Simulation summary

Calculations on ZnMoN2 (space group P63mc) (+2% biaxial strain in the (10-10) plane) with r²SCAN+rVV10 yield a cell volume per atom of 11 A^3/atom.

Calculations on Hf3MnO (space group Pm-3m) with MACE-MPA-0 (machine-learned potential) yield a cell volume per atom of 17 A^3/atom.

Calculations on AcAgOSe (space group P4/nmm) (+1.5% biaxial strain in the (110) plane) with MACE-MPA-0+D3(BJ) (machine-learned potential) yield a cell volume per atom of 20 A^3/atom.

With vdW-DF3-opt2, we obtain for 1T-HfTe2 (space group P-3m1) a cell volume per atom of 30 A^3/atom.

With PET-OMAD-S (machine-learned potential), we obtain for BaMg4Ge3 (space group P4/mmm) a cell volume per atom of 23 A^3/atom.

With r2SCAN, we obtain for wurtzite-kesterite Cu2ZnSiS4 (-1% uniaxial strain along [100]) a cell volume per atom of 18 A^3/atom. In experiments on unstrained Cu2ZnSiS4 (Pmn21), the volume is 18.26 Å³/atom (296 K, diffraction).

Calculations on LaYV2O8 (space group I-4m2) with PBEsol yield a cell volume per atom of 14 A^3/atom.

Calculations on TaNiAl (space group P-6m2) with MACE-MPA-0 (machine-learned potential) yield a cell volume per atom of 14 A^3/atom.

With vdW-DF, we obtain for Ga4N2AsSb (space group Pmm2) a cell volume per atom of 21 A^3/atom.

Calculations on ordered Cd0.2Hg0.8Se (space group I-4m2) with optPBE-vdW yield a cell volume per atom of 31 A^3/atom.

With PBEsol, we obtain for LaCuGa2Al (space group Imm2) a cell volume per atom of 19 A^3/atom.

Calculations on Mg2CoZn2Ag (space group C2/m) with PET-OMat-S (machine-learned potential) yield a cell volume per atom of 16 A^3/atom.